r2SCANh predicts that monoclinic B2H4O4 (space group P2_1/c, No. 14) has a theoretical band gap of 6.1 eV.
QSGW with the vertex predicts that vacancy-ordered double perovskite Br6Cs2Sn (space group Fm-3m, No. 225) (based on the r²SCAN-rVV10 crystal structure) has a theoretical band gap of 3.9 eV.
r2SCAN gives orthorhombic Rh2Si (space group Pnma, No. 62) a volume of 13 Å³ per atom.
AM05 predicts that B2 GaRu (space group Pm-3m, No. 221) has a volume of 13 Å³ per atom. In experiments on it, the volume is 13.64 Å³/atom (diffraction).
r2SCAN0 gives orthorhombic BiO9SmW2 (space group Pnma, No. 62) (remark: 4f levels left out) a theoretical band gap of 5.5 eV.
PBEsol predicts that α-BaZn2As2 (space group Pnma) has a volume of 22 Å³ per atom. When BaZn2As2 (Pnma) is measured, the volume is 23.19 Å³/atom (diffraction).
vdW-DF-cx predicts that monoclinic CuP2 (space group P2_1/c, No. 14) has a formation energy of -0.1 eV per atom. In experiments on it, the formation enthalpy is -29 kcal/mol (298 K).
PBE0 predicts that orthorhombic BaCuGd2O5 (space group Pnma, No. 62) has a formation energy of -2.8 eV per atom.
r2SCANh gives orthorhombic ClFeO (space group Pmmn, No. 59) a volume of 17 Å³ per atom. Experiment gives ClFeO (Pmmn) a volume of 16.47 Å³/atom (diffraction).
optB88-vdW predicts that marcasite-type RuP2 (space group Pnnm) has a theoretical least direct gap of 0.94 eV.
HSEsol predicts that orthorhombic perovskite FeO3Sm has a lattice constant a of 5.571 Å, a lattice constant b of 7.623 Å and a lattice constant c of 5.328 Å. Experiment gives FeO3Sm (Pnma) a = 5.592, b = 7.706, c = 5.398 Å (diffraction, on the paper's own axes).
B3LYP predicts that Cu3Au-type Au3Pd has a formation energy of -0.1 eV per atom. When Au3Pd (alloy, Fm-3m) is measured, the formation enthalpy is -32 kJ/mol (298 K, direct reaction calorimetry).
vdW-DF-cx predicts that alpha-NiS (space group P6_3/mmc, No. 194) has a magnetic moment of 0.0 μB per atom.
PBE predicts that monoclinic BaGa2Ge2O8 (space group P2_1/c, No. 14) has a theoretical band gap of 3.3 eV.
r2SCAN+rVV10, corrected for spin-orbit coupling gives Tl2Te (space group C2/c) a formation energy of -0.3 eV per atom. Measurements on it find a formation enthalpy of -19.2 kcal/mol (298 K).
PBE0 gives YAG (Al5O12Y3) (space group Ia-3d, No. 230) (remark: the highest of several) a LO phonon at Γ of 861 cm⁻¹.